Compound & Space group & Case & Theory & Remark & Result & expt. \\
\hline
Sn$_4$Ag$_2$Co & #12 & cell parameters taken from PdAg$_2$Sn$_4$ & r²SCAN & - & bulk modulus 49 GPa & - \\
VTl$_2$Cl$_5$Br & #107 & - & r²SCAN & - & unit-cell parameter a 6.883 Å; lattice parameter c 10.09 Å; mass per unit volume 4.983 g/cm^3; average nearest-neighbour interatomic distance 2.580 Å & - \\
InSeBr (indium selenide bromide) & #11 & - & r²SCAN+D3(BJ) & - & formation energy -0.92 eV per atom & - \\
Al$_3$Ga$_3$N$_5$P & #25 & uniaxial strain ∥ [010]: -1% & r²SCAN & - & longest Ga–X distance (X = first-shell neighbor) 1.984 Å; average strain perpendicular to the loading direction 0.288 % & - \\
LaY2Co4Sn2 & C2/m & - & r²SCAN & - & DOS near E$_F$ (about ±0.2 eV) 0.652 states/eV per atom; spin polarization near the Fermi level -51.38 %; largest on-site spin moment 1.470 μ_B & - \\
1T-tantalum ditelluride & #164 & - & BEEF-vdW & - & cell volume per atom 28.7 Å³ per atom & TaTe2 (C2/m): volume 26.32 Å³/atom (diffraction) \\
AuCo$_3$Ca$_2$ & #166 & - & GGA-PBEsol & - & minimum optical phonon frequency ω$_{min}$ at the Γ point (imaginary modes negative) 117.5 cm⁻¹ & - \\
MoTiN$_2$ & #25 & - & r²SCAN & - & cell volume per atom 9.8 Å³ per atom & - \\
FeMn$_5$ & #8 & (100) biaxial strain, ε = -1.6% & r²SCAN & - & DOS near E$_F$ (about ±0.2 eV) 1.158 states/eV per atom; energy difference ΔE with respect to the unstrained lattice 9.346 meV/atom; average in-plane stress (tensile positive) -9.301 GPa & - \\
α-molybdenum diboride & - & (11$\bar{2}$0) biaxial strain, ε = +3% & WC & - & cell volume per atom 9.0 Å³ per atom & unstrained MoB2 (P6/mmm): volume 8.14 Å³/atom (diffraction) \\
HfO$_2$ (hafnium dioxide) & #29 & [010], [001] shear strain component = +2.25% & SevenNet-l3i5+D3(BJ) (machine-learned potential) & - & energy difference ΔE with respect to the unstrained lattice 1.453 meV/atom; shear stress component 1.868 GPa & - \\
Zr$_2$TaHfGe$_2$ & #99 & - & GGA-PBEsol & - & elastic stiffness constant C$_{33}$ 309.1 GPa; elastic stiffness constant C$_{44}$ 56.44 GPa; Poisson's ratio (Hill) 0.334; longitudinal wave speed c$_L$ in a polycrystal 4.562 km s⁻¹; isotropic aggregate V$_S$ 2.278 km s⁻¹; Θ$_D$ (elastic) 288.1 K & - \\
AlAu$_5$ & #123 & (001) biaxial strain, ε = -0.8% & r²SCAN & doubtful & energy difference ΔE with respect to the unstrained lattice 0.762 meV/atom & - \\
AgZr$_2$Hf & #123 & - & HSE12 & - & calculated VBM–CBM gap 0.00 eV & - \\
In$_2$Sr$_3$O$_4$Te$_2$ & #166 & - & rVV10 & - & mass per unit volume 5.864 g/cm^3; average nearest-neighbour interatomic distance 2.683 Å; unit-cell parameter a 3.656 Å; lattice parameter c 59.57 Å; average of the 6 shortest interatomic distances from the In site 3.048 Å & - \\
Y2O & P-3m1 & - & SevenNet-l3i5 (machine-learned potential) & - & bulk modulus 83 GPa & - \\